Computed values

Compound; Symmetry; Theory; Remark; E_form [eV atom⁻¹]; measured
NiCu2In; P4/mmm; vdW-DF-C09; -; 0.03; -
Mo2RuNi; Cmmm; OFR2; -; 0.03; -
ordered CsLiCdTe0.5Se1.5; C2; GGA-PBEsol; -; -1.01; -
FeB; Cmcm; GGA-PBEsol; -; -0.46; FeB (Pnma): formation enthalpy = -71.2 kJ/mol (powder, 298 K)
Rb5AuO2Te; P4/mmm; mBEEF; -; -1.21; -
ordered MgZr0.5Ti0.5O3; C2/m; GGA-PBEsol; -; -3.02; -
ordered Ba0.5Sr0.5PtGe3; Amm2; MS-PBEl; -; -0.69; -
InAsO4; I-4; r2SCAN meta-GGA; -; -1.48; InAsO4 (phase not stated): formation enthalpy = -233.8 kcal/mol, or -1.69 eV/atom (298 K)
Nb2GaC; R3m; GGA-PBEsol; -; -0.61; -
SiC; I212121; PET-OMAD-S (machine-learned potential); -; 0.54; SiC (F-43m): formation enthalpy = -73.1 kJ/mol (give or take 0.033, at 298 K)
Hf3RuN4; Cmmm; GGA-PBEsol; -; -1.25; -
NbZn3Pt4; I4/mmm; GGA-PBEsol; -; -0.44; -
W2Ti2CuAl3; P4mm; PET-MAD-S 1.6 (machine-learned potential); -; -0.04; -
Mg2CoZn3; R-3m; r2SCAN-L; -; -0.13; -
LaLi5F8; I-4m2; r2SCAN+SOC; -; -3.44; -
BaCuGe; P-6m2; HSE06 hybrid DFT; doubtful: it includes the strain energy of another functional's geometry; -0.37; -
BaLaCuS4; I4mm; HSE06 hybrid DFT; -; -1.49; -
YZrB4; P6/mmm; RPA@r2SCAN; -; -0.86; -
Ba2AgO2F; R-3m; GGA-PBEsol; -; -2.31; -
MAX-phase Ti2GeC; -; r2SCAN meta-GGA; -; -0.93; -
TiIr5; Cmmm; DFT-LDA; doubtful: it includes the strain energy of another functional's geometry; -0.46; -
PbTl2Se2O8; R-3m; GGA-PBEsol; -; -0.91; -
LuIr4Au; F-43m; r2SCAN meta-GGA; -; -0.25; -
CuMgZnAlS4; I-4; r2SCAN meta-GGA; -; -1.15; -
Ti4GeC2Sb; P-6m2; PET-OMAD-S (machine-learned potential); -; -0.85; -
Ni5SbTe2; I4/mmm; vdW-DF-cx; doubtful: it includes the strain energy of another functional's geometry; -0.21; -
Mg2Cu3PtZn6; Imm2; GGA-PBEsol; -; -0.20; -
SrLa2AlN; P4/mmm; r2SCAN+D4; -; -0.77; -
MgPtCuPb; F-43m; RPA@r2SCAN; -; -0.23; -
Rb2AuBr3Cl; Amm2; HSE06 hybrid DFT; -; -1.23; -
PdAg8; I4/mmm; GGA-PBEsol; -; -0.03; -
MgTi2C; R3m; rMS-RPBEl; -; -0.49; -